1. ordered Ba0.5Ca0.5S in #194: HISS calculated min. direct gap 4.087 eV
2. LiMgBN2 in #119: hybrid DFT (HSE06) calculated min. direct gap 4.728 eV
3. LaScCu2O4 in #164, lattice parameters set to YScCu2O4 values: hybrid DFT (HSE06) calculated min. direct gap 3.487 eV
4. KNbO3 (potassium niobium oxide) in #38, (001) biaxial strain, ε = -1.2%: hybrid DFT (HSE06) calculated min. direct gap 4.418 eV
5. BaGaAs in #156: hybrid DFT (HSE06) calculated min. direct gap 0.978 eV
6. HfSe2 (hafnium diselenide) in #166, (0001) biaxial strain, ε = -1.5%: r²SCAN+rVV10 calculated min. direct gap 1.698 eV; vs lab value: unstrained HfSe2 (1T, P-3m1): smallest direct gap = 2.02 eV (reflectivity)
7. Al2B3N5 in #44: DFT (r2SCAN) calculated min. direct gap 3.821 eV
8. InAuI2 in #12, uniaxially strained by -0.5% along [100]: DFT (r2SCAN) calculated min. direct gap 1.321 eV
9. ZrPbO4 in #119: AK13 calculated min. direct gap 2.461 eV
10. AgSeO3 in #11, lattice parameters set to AgTeO3 values: WC calculated min. direct gap 0.696 eV
11. BaSrGe in #216: hybrid DFT (HSE06) calculated min. direct gap 0.577 eV
12. Se5S3 in #1, 6 GPa: TASK calculated min. direct gap 1.582 eV